At the SCAN+rVV10 level, Ba3BiNa3Sb2 (P-62m) shows a formation enthalpy of -0.96 eV/atom. At the r2SCAN level, Co4PdSi5 (P4/m) (remark: doubtful: it includes the strain energy of another functional's geometry) shows a formation enthalpy of -0.27 eV/atom. Measurements on AuI (P42/ncm) find a formation enthalpy of 0 eV/atom (powder, 298.15 K, evaluated thermochemical table). According to RPA@r2SCAN, aurous iodide (Cmcm) (remark: doubtful: it includes the strain energy of another functional's geometry) has a formation enthalpy of -0.12 eV/atom. At the r2SCAN level, CoMn3Si2V2 (R3m) shows a formation enthalpy of -0.44 eV/atom. At the BEEF-vdW level, Ga3AlPAs3 (P3m1) shows a formation enthalpy of -0.38 eV/atom. At the r2SCAN level, Ge4Nb3Ti3 (Amm2) shows a formation enthalpy of -0.65 eV/atom. As measured, Cu2O (α) has a formation enthalpy of -0.57588 eV/atom (298 K). According to LAK, red copper oxide (Imma) (remark: doubtful: it includes the strain energy of another functional's geometry) has a formation enthalpy of -0.54 eV/atom. According to PBEsol, Hf2FeIr3 (Cmmm) has a formation enthalpy of -0.68 eV/atom. According to rev-vdW-DF2, Al6TiW (C2/m) (remark: doubtful: it includes the strain energy of another functional's geometry) has a formation enthalpy of -0.30 eV/atom. According to r2SCAN, Pd4Cu3Pb (I4/mmm) has a formation enthalpy of -0.18 eV/atom. According to SevenNet-l3i5 (machine-learned potential), AsRh4Sb3Zr4 (P-43m) has a formation enthalpy of -0.96 eV/atom. According to PBEsol, Co5Pd2 (Immm) (spins ferromagnetic) has a formation enthalpy of 0.05 eV/atom. At the WC level, AsInSeZn (R3m) shows a formation enthalpy of -0.39 eV/atom. According to LDA+SOC, BaRh2Sn (R-3m) has a formation enthalpy of -0.42 eV/atom. At the LDA level, Ge4HfMo2Nb3 (Amm2) (remark: doubtful: it includes the strain energy of another functional's geometry) shows a formation enthalpy of -0.43 eV/atom. At the r2SCAN+rVV10 level, V2Se3Te (P-6m2) shows a formation enthalpy of -0.71 eV/atom.